DFT results

Compound; Symmetry; Functional; Cell volume per atom [Å³ per atom]; expt.
U₂Pt₂Sn; P4₂/mnm; r2SCAN; 22.6; -
Fe3TiO8; Immm; r2SCAN; 10.0; -
Ca₁₆LaMo₁₅O₄₈; P1; r²SCAN+U; 12.2; -
TmRuZn; Pnma; r2SCAN; 17.8; -
Be₃₂AsSe₃₁; P4̄3m; r2SCAN; 17.2; -
Mg₂In; P6̄2m; r2SCAN; 22.5; -
Ti₇Sn₄; R3̄m; r2SCAN; 19.2; -
C15 HfFe2; Fd-3m; r2SCAN; 14.4; -
Y₁₂In₁₁SbS₃₆; Pm; HSE06+D3; 26.4; -
AgZnAl₂; R3̄m; r2SCAN; 16.0; -
cubic zirconium vanadate; Pa3̄; r2SCAN; 17.7; -
BaCu₂S₂; Pnma; r2SCAN; 19.2; volume 19.67 Å³/atom (diffraction)